GeO6Ti2 (space group C2) by vdW-DF2 => softest optical mode frequency at q = 0 (negative if unstable) 94.70 cm^-1
ordered Ta0.75Nb0.25C (space group Cmmm) by SCAN (remark: doubtful: it includes the strain energy of another functional's geometry) => formation energy per atom -0.6 eV per atom
AlN6Sc5 (space group C2/m) by revPBE => theoretical minimum direct energy gap 0.756 eV
Li2MgMn3O8 (space group R-3m) by DFT-r2SCAN => cell volume per atom 10 Å³/atom
Al8N5P3 (space group P3m1) by DFT (LDA) (remark: doubtful: it includes the strain energy of another functional's geometry) => formation energy per atom -1.0 eV per atom
cubic Br3CsPb by DFT-PBE => cell volume per atom 43 Å³/atom; vs experiment: volume 40.45 Å³/atom (diffraction)
wurtzite CdTe (space group P63mc) by MACE-MPA-0+D3(BJ) (machine-learned potential) => C44 8.67 GPa, ν (Hill average) 0.376, speed of sound (longitudinal, polycrystalline) 3.021 km/s, aggregate shear-wave velocity V_S 1.345 km/s, Debye temperature (elastic) 138.0 K; vs experiment: CdTe (F-43m): Poisson's ratio 0.4, longitudinal speed of sound 3.08 km/s, Debye temperature 164 K (from elastic constants); CdTe (zincblende, F-43m): transverse speed of sound 1.7 km/s (300 K)
CoSi2 (space group Cmce) by SevenNet-0 (machine-learned potential) => cell volume per atom 13 Å³/atom; vs experiment: CoSi2 (Fm-3m): volume 12.87 Å³/atom (diffraction)
ordered Sn0.3Ge0.4Si0.3 (space group Cm) by BLYP (remark: doubtful: it includes the strain energy of another functional's geometry) => formation energy per atom 0.1 eV per atom
AlInO3 (space group R32) by DFT-PBE => theoretical minimum direct energy gap 2.890 eV
HfN3RuTi (space group P3m1) by DFT-PBEsol (remark: doubtful: it includes the strain energy of another functional's geometry) => formation energy per atom -1.4 eV per atom
beta-CrO4P, +1.5% equibiaxial strain in (001) by DFT-PBEsol (remark: not the ground state) => net magnetization 0.5 Bohr magnetons per atom